DFT results

With r2SCAN, we obtain for CoMgSb in R-3m an absolute value of the nuclear quadrupole coupling constant of cobalt of 5.98 MHz and a highest-frequency Co NQR line of 1.27 MHz.

Calculations on BiBa3RbO6 in R-3c with r2SCAN yield an absolute value of the nuclear quadrupole coupling constant of barium of 95.9 MHz, a highest-frequency Ba NQR line of 48.2 MHz, a principal EFG component Vzz at the Bi site of 2.43 ×10²¹ V/m², an asymmetry parameter of the electric field gradient at Bi of 0.00, an absolute value of the nuclear quadrupole coupling constant of bismuth of 24.8 MHz and a highest-frequency Bi NQR line of 4.14 MHz.

Calculations on V2ThSi2C in P4/mmm with r2SCAN yield an absolute value of the nuclear quadrupole coupling constant of vanadium of 9.36 MHz, a highest-frequency V NQR line of 1.83 MHz, a principal EFG component Vzz at the Si site of 2.20 ×10²¹ V/m², an asymmetry parameter of the electric field gradient at Si of 0.00, a principal EFG component Vzz at the C site of 1.95 ×10²¹ V/m² and an asymmetry parameter of the electric field gradient at C of 0.00.

Calculations on Ga2Ca in P6_3/mmc with r2SCAN yield an absolute value of the nuclear quadrupole coupling constant of gallium of 17.6 MHz and a highest-frequency Ga NQR line of 8.79 MHz. Experiment gives it a quadrupole coupling of 18.3 MHz (for Ga, for ⁶⁹Ga, by nuclear magnetic resonance, on a powder).

With r2SCAN, we obtain for NiLaSi3 in I4mm an absolute value of the nuclear quadrupole coupling constant of nickel of 2.62 MHz and a highest-frequency Ni NQR line of 1.31 MHz.

With r2SCAN+rVV10, we obtain for BiGa2Sb in I-42d an absolute value of the nuclear quadrupole coupling constant of bismuth of 1.93 MHz, a highest-frequency Bi NQR line of 0.322 MHz, a principal EFG component Vzz at the Sb site of 0.13 ×10²¹ V/m², an asymmetry parameter of the electric field gradient at Sb of 0.00, an absolute value of the nuclear quadrupole coupling constant of antimony of 1.74 MHz and a highest-frequency Sb NQR line of 0.523 MHz.

With r2SCAN, we obtain for PtCuS2 in Pmna an absolute value of the nuclear quadrupole coupling constant of sulfur of 7.44 MHz and a highest-frequency S NQR line of 3.80 MHz.

Calculations on TiGe2O6 in C2/c with r2SCAN yield an absolute value of the nuclear quadrupole coupling constant of germanium of 14.3 MHz and a highest-frequency Ge NQR line of 2.33 MHz.

Calculations on Sc2ZrGaN in P4/mmm with r2SCAN yield an absolute value of the nuclear quadrupole coupling constant of zirconium of 81.2 MHz, a highest-frequency Zr NQR line of 24.4 MHz, a principal EFG component Vzz at the Ga site of 0.86 ×10²¹ V/m², an asymmetry parameter of the electric field gradient at Ga of 0.00, an absolute value of the nuclear quadrupole coupling constant of gallium of 3.56 MHz and a highest-frequency Ga NQR line of 1.78 MHz.

With r2SCAN, we obtain for Cu2BaS2 in I4/mmm an absolute value of the nuclear quadrupole coupling constant of copper of 2.57 MHz, a highest-frequency Cu NQR line of 1.28 MHz, a principal EFG component Vzz at the S site of -0.071 ×10²¹ V/m², an asymmetry parameter of the electric field gradient at S of 0.00, an absolute value of the nuclear quadrupole coupling constant of sulfur of 0.120 MHz and a highest-frequency S NQR line of 0.060 MHz.

Calculations on Cu2YbSr2O4Cl2 in I4/mmm with r2SCAN+U yield an absolute value of the nuclear quadrupole coupling constant of copper of 18.9 MHz, a highest-frequency Cu NQR line of 9.45 MHz, a principal EFG component Vzz at the O site of 7.98 ×10²¹ V/m², an asymmetry parameter of the electric field gradient at O of 0.19, an absolute value of the nuclear quadrupole coupling constant of oxygen of 4.94 MHz and a highest-frequency O NQR line of 1.47 MHz.

Calculations on CrKP2O7 in P2_1/c with r2SCAN+U yield an absolute value of the nuclear quadrupole coupling constant of chromium of 1.66 MHz and a highest-frequency Cr NQR line of 0.910 MHz.

With r2SCAN+U, we obtain for MnCsPO4 in Pna2_1 an absolute value of the nuclear quadrupole coupling constant of manganese of 10.0 MHz, a highest-frequency Mn NQR line of 3.00 MHz, a principal EFG component Vzz at the P site of 0.27 ×10²¹ V/m² and an asymmetry parameter of the electric field gradient at P of 0.42.

Calculations on AlLiCs2P2 in Ibam with r2SCAN+rVV10 yield an absolute value of the nuclear quadrupole coupling constant of lithium of 0.138 MHz, a highest-frequency Li NQR line of 0.069 MHz, a principal EFG component Vzz at the Al site of 0.31 ×10²¹ V/m², an asymmetry parameter of the electric field gradient at Al of 0.12, an absolute value of the nuclear quadrupole coupling constant of aluminum of 1.09 MHz and a highest-frequency Al NQR line of 0.326 MHz.

With r2SCAN, we obtain for BiSr3LiO6 in C2/c an absolute value of the nuclear quadrupole coupling constant of bismuth of 17.8 MHz and a highest-frequency Bi NQR line of 2.90 MHz.

With r2SCAN, we obtain for La2O2Te in I4/mmm an absolute value of the nuclear quadrupole coupling constant of oxygen of 0.337 MHz, a highest-frequency O NQR line of 0.101 MHz, a principal EFG component Vzz at the Te site of -0.111 ×10²¹ V/m² and an asymmetry parameter of the electric field gradient at Te of 0.00.

Calculations on MoNi2Pd in Pmmm with r2SCAN yield an absolute value of the nuclear quadrupole coupling constant of nickel of 14.6 MHz, a highest-frequency Ni NQR line of 7.31 MHz, a principal EFG component Vzz at the Pd site of 8.04 ×10²¹ V/m², an asymmetry parameter of the electric field gradient at Pd of 0.32, an absolute value of the nuclear quadrupole coupling constant of palladium of 128 MHz and a highest-frequency Pd NQR line of 37.7 MHz.

Calculations on C2H8CuMoN2O4 in P2_1/c with r2SCAN+rVV10 yield an absolute value of the nuclear quadrupole coupling constant of molybdenum of 1.80 MHz and a highest-frequency Mo NQR line of 0.490 MHz.

Calculations on PuCoBaO5 in C2/c with r2SCAN+U yield an absolute value of the nuclear quadrupole coupling constant of cobalt of 18.6 MHz and a highest-frequency Co NQR line of 3.79 MHz.

With r2SCAN, we obtain for Al6CrHf in P4/mmm an absolute value of the nuclear quadrupole coupling constant of chromium of 1.80 MHz and a highest-frequency Cr NQR line of 0.898 MHz.

Calculations on InCu2Mg2Sc5 in P4/mbm with r2SCAN yield an absolute value of the nuclear quadrupole coupling constant of copper of 11.4 MHz, a highest-frequency Cu NQR line of 6.51 MHz, a principal EFG component Vzz at the In site of 8.31 ×10²¹ V/m², an asymmetry parameter of the electric field gradient at In of 0.00, an absolute value of the nuclear quadrupole coupling constant of indium of 155 MHz and a highest-frequency In NQR line of 25.9 MHz.

With r2SCAN, we obtain for CrMnAs2 in Pmma an absolute value of the nuclear quadrupole coupling constant of manganese of 14.8 MHz and a highest-frequency Mn NQR line of 4.43 MHz.

Calculations on ZrRuGa5 in P4/mmm with r2SCAN yield an absolute value of the nuclear quadrupole coupling constant of ruthenium of 14.3 MHz and a highest-frequency Ru NQR line of 4.30 MHz.

With r2SCAN, we obtain for ScNiGa in Pnma an absolute value of the nuclear quadrupole coupling constant of nickel of 18.3 MHz, a highest-frequency Ni NQR line of 9.80 MHz, a principal EFG component Vzz at the Ga site of 7.80 ×10²¹ V/m², an asymmetry parameter of the electric field gradient at Ga of 0.20, an absolute value of the nuclear quadrupole coupling constant of gallium of 32.3 MHz and a highest-frequency Ga NQR line of 16.2 MHz.